{"formula": "LiGe₃SbTe₅", "sg": "Cm, no. 8", "xc": "DFT (r2SCAN)", "net moment [μB per atom]": 0.00}
{"formula": "lithium triniobate", "sg": "P2₁/c, no. 14", "xc": "DFT (r2SCAN)", "density [g/cm³]": 4.99, "energy above competing phases [meV/atom]": -14, "cohesive energy [eV/atom]": 6.50}
{"formula": "NbVP", "sg": "Pnma", "case": "(001) surface", "xc": "DFT (r2SCAN)", "work function [eV]": 4.23}
{"formula": "rocksalt zinc(II) sulfide", "sg": "Fm3̄m, no. 225", "xc": "DFT (r2SCAN)", "volume [Å³ per atom]": 16.2, "experiment": "ZnS (8-layer polytype, P63mc): volume 19.71 Å³/atom (diffraction)"}
{"formula": "pucherite (bismuth orthovanadate)", "case": "(010) surface", "xc": "r²SCAN+rVV10", "surface energy [J/m²]": 0.50}
{"formula": "Ca3Ga2Ge2SiO12", "sg": "I41/acd", "case": "(001) surface", "xc": "DFT (r2SCAN)", "surface energy [J/m²]": 1.60}
{"formula": "SrIn₂P₂", "sg": "P6₃/mmc, no. 194", "xc": "r²SCANh", "electronic permittivity": 9.42, "lowest optical vibration at Γ [cm⁻¹]": 38, "highest vibration at Γ, with the longitudinal shift [cm⁻¹]": 321}
{"formula": "ZnGaPS", "sg": "R3m, no. 160", "xc": "HSE06 with spin-orbit coupling where it matters, over all directions", "mean electron mass [electron masses]": 0.36}
{"formula": "Ba₂Ag₂Sn", "sg": "C2/c, no. 15", "case": "(113̄) surface", "xc": "r²SCAN+rVV10", "surface energy [J/m²]": 0.72}
{"formula": "Ce6WO12", "sg": "R-3", "case": "temperature: 300", "xc": "Boltzmann equation in r²SCAN", "remark": "without scattering by electrons or spins", "mean lattice thermal conductivity in r2SCAN at 300 K [W/(m K)]": 3.75, "lattice thermal conductivity in its worst direction at 300 K by the Boltzmann equation in r2SCAN [W/(m K)]": 3.46, "ratio of the best direction's lattice thermal conductivity to the worst's at 300 K by the Boltzmann equation in r2SCAN": 1.25}
{"formula": "geikielite (magnesium metatitanate)", "sg": "R3̄, no. 148", "xc": "an optimally tuned hybrid (PBE-based)", "calculated excess of the least direct gap over the band gap, by the optimally tuned hybrid [eV]": 0.02, "tuned share of exact exchange at short range [%]": 25.4, "spread of the Wannier function that it's tuned on [Å²]": 1.00}
{"formula": "Sr₂Pt₄In₃", "sg": "Cmce, no. 64", "case": "(150) surface", "xc": "DFT (r2SCAN)", "surface energy [J/m²]": 0.90}